{"compound": "cesium iron molybdenum fluoride CsFeMoF6", "space_group": "No. 5", "method": "r2SCAN+U", "largest atomic moment [μB]": 3.40, "magnetisation [T]": 0.00, "lead of parallel spins over the best other order [meV per magnetic atom]": -15}
{"compound": "Ni(NH3)2Br2", "space_group": "No. 44", "method": "r2SCAN+rVV10", "largest atomic moment [μB]": 1.49, "magnetisation [T]": 0.00, "lead of parallel spins over the best other order [meV per magnetic atom]": -102.3}
{"compound": "tavorite-type Fe(SO4)(OH)", "space_group": "C2/c", "method": "r²SCAN", "largest atomic moment [μB]": 3.93, "magnetisation [T]": 0.00, "lead of parallel spins over the best other order [meV per magnetic atom]": -107, "measured": "Fe(SO4)(OH) (Pnma): ordered moment = 4.55 μB (for Fe, 4.2 K, neutron powder diffraction)"}
{"compound": "USi2B2", "space_group": "No. 12", "method": "r²SCAN", "largest atomic moment [μB]": 1.56, "magnetisation [T]": 0.00, "size of the spin polarisation at Fermi level [%]": 0.0, "lead of parallel spins over the best other order [meV per magnetic atom]": -111.4}
{"compound": "LaCrO3", "space_group": "Pnma", "method": "r²SCAN", "largest atomic moment [μB]": 2.33, "magnetisation [T]": 0.00, "lead of parallel spins over the best other order [meV per magnetic atom]": -80, "measured": "ordered moment = 2.5 μB (orthorhombic perovskite, for Cr, neutron diffraction)"}
{"compound": "magnesium nickel oxide MgNi6O7", "space_group": "No. 148", "method": "r2SCAN+rVV10", "largest atomic moment [μB]": 1.58, "magnetisation [T]": 0.00, "lead of parallel spins over the best other order [meV per magnetic atom]": -147}
{"compound": "Th2Co12Ni5", "space_group": "R-3m", "method": "r²SCAN", "largest atomic moment [μB]": 1.85, "magnetisation [T]": 1.03, "size of the spin polarisation at Fermi level [%]": 63, "lead of parallel spins over the best other order [meV per magnetic atom]": 93}
{"compound": "δ-LiV2O5", "method": "r²SCAN", "largest atomic moment [μB]": 0.35, "magnetisation [T]": 0.00, "lead of parallel spins over the best other order [meV per magnetic atom]": -12}
{"compound": "Fe3Br5F2", "space_group": "No. 10", "method": "r2SCAN+U+rVV10", "largest atomic moment [μB]": 3.95, "magnetisation [T]": 0.00, "lead of parallel spins over the best other order [meV per magnetic atom]": -20}
{"compound": "NaTi3TeS4", "space_group": "No. 11", "method": "r²SCAN", "largest atomic moment [μB]": 0.54, "magnetisation [T]": 0.06, "size of the spin polarisation at Fermi level [%]": 83, "lead of parallel spins over the best other order [meV per magnetic atom]": 6}
{"compound": "cadmium iron selenide CdFe2Se4", "space_group": "No. 82", "method": "r²SCAN", "largest atomic moment [μB]": 3.47, "magnetisation [T]": 0.00, "lead of parallel spins over the best other order [meV per magnetic atom]": -467.4}
{"compound": "YbBi2O4Br", "space_group": "P4/mmm", "method": "r²SCAN", "largest atomic moment [μB]": 0.90, "magnetisation [T]": 0.00, "lead of parallel spins over the best other order [meV per magnetic atom]": -3}
{"compound": "potassium cobalt sulfide KCoS2", "space_group": "No. 15", "method": "r²SCAN", "largest atomic moment [μB]": 2.21, "magnetisation [T]": 0.06, "size of the spin polarisation at Fermi level [%]": 4, "lead of parallel spins over the best other order [meV per magnetic atom]": -85.3}
{"compound": "Fe-Rh compound Fe3Rh5", "space_group": "No. 123", "method": "r²SCAN", "largest atomic moment [μB]": 3.37, "magnetisation [T]": 0.00, "size of the spin polarisation at Fermi level [%]": 0.0, "lead of parallel spins over the best other order [meV per magnetic atom]": -30}
{"compound": "Co-Ni compound Co5Ni", "space_group": "No. 164", "method": "r²SCAN", "largest atomic moment [μB]": 2.10, "magnetisation [T]": 1.83, "size of the spin polarisation at Fermi level [%]": 63, "lead of parallel spins over the best other order [meV per magnetic atom]": 108}
{"compound": "BaCoS2", "space_group": "P21/m", "method": "r²SCAN", "largest atomic moment [μB]": 2.22, "magnetisation [T]": 0.00, "lead of parallel spins over the best other order [meV per magnetic atom]": -133, "measured": "BaCoS2 (P4/nmm): ordered moment = 3 μB (for Co, roughly, by neutron diffraction, on a powder)"}
{"compound": "Ce-Ni-Pd compound CeNiPd6", "space_group": "No. 225", "method": "r²SCAN", "largest atomic moment [μB]": 1.11, "magnetisation [T]": 0.00, "size of the spin polarisation at Fermi level [%]": 0.0, "lead of parallel spins over the best other order [meV per magnetic atom]": -79}
{"compound": "LiNiO2", "space_group": "I41/a", "method": "r2SCAN+U", "largest atomic moment [μB]": 0.99, "magnetisation [T]": 0.00, "lead of parallel spins over the best other order [meV per magnetic atom]": -3}
{"compound": "V-Zn compound VZn2", "space_group": "No. 191", "method": "GGA-PBE", "largest atomic moment [μB]": 1.85, "magnetisation [T]": 0.00, "size of the spin polarisation at Fermi level [%]": 0.0, "lead of parallel spins over the best other order [meV per magnetic atom]": -149}
{"compound": "Mn(HPO4)(OH)", "space_group": "Cc", "method": "r2SCAN+U+rVV10", "largest atomic moment [μB]": 3.34, "magnetisation [T]": 0.00, "lead of parallel spins over the best other order [meV per magnetic atom]": -1}
{"compound": "KMn2Ta2N5", "space_group": "Cmc21", "method": "r2SCAN+rVV10", "largest atomic moment [μB]": 3.86, "magnetisation [T]": 0.00, "lead of parallel spins over the best other order [meV per magnetic atom]": -143}
{"compound": "Y-Mg-Rh-Bi compound Y2Mg3Rh8Bi3", "space_group": "No. 221", "method": "r²SCAN", "largest atomic moment [μB]": 0.22, "magnetisation [T]": 0.07, "size of the spin polarisation at Fermi level [%]": 5, "lead of parallel spins over the best other order [meV per magnetic atom]": 1.3}
{"compound": "sodium lithium chromium fluoride Na4Li6Cr5F24", "space_group": "No. 81", "method": "r2SCAN+U", "remark": "the magnetic order is undecided", "largest atomic moment [μB]": 3.10, "magnetisation [T]": 0.44, "lead of parallel spins over the best other order [meV per magnetic atom]": 0.0}
{"compound": "praseodymium hafnium arsenide PrHfAs", "space_group": "No. 129", "method": "r2SCAN+rVV10", "remark": "4f moments left out; the magnetic order is undecided", "largest atomic moment [μB]": 0.15, "magnetisation [T]": 0.07, "size of the spin polarisation at Fermi level [%]": 10, "lead of parallel spins over the best other order [meV per magnetic atom]": 11}